EAM (force field) gives monoclinic FePtPd$_{2}$Ni$_{2}$ in C2 (remark: without LO-TO splitting) an ω$_{max}$(Γ) of 262 cm^-1. DFT (PBEsol) gives rock-salt MgO an incompressibility of 161 GPa. Experiment gives it a bulk modulus of 162 GPa (300 K). HSEsol predicts that the (110) facet of tetragonal ordered PbS$_{0.5}$Se$_{0.5}$ in P4/mmm (12.0 Å thin film) has a calculated band gap E$_{g}$ of 1.38 eV. Experiment gives bulk PbS0.5Se0.5 (alloy, Fm-3m) a band gap of 0.33 eV (300 K). vdW-DF-cx gives monoclinic FeCo$_{2}$NiPd$_{4}$ in Pm (remark: doubtful: it includes the strain energy of another functional's geometry) an excess enthalpy over a mechanical mixture of Pm FeCo$_{2}$Ni$_{5}$ and Pm FeCo$_{2}$Pd$_{5}$ of 42.94 meV per atom.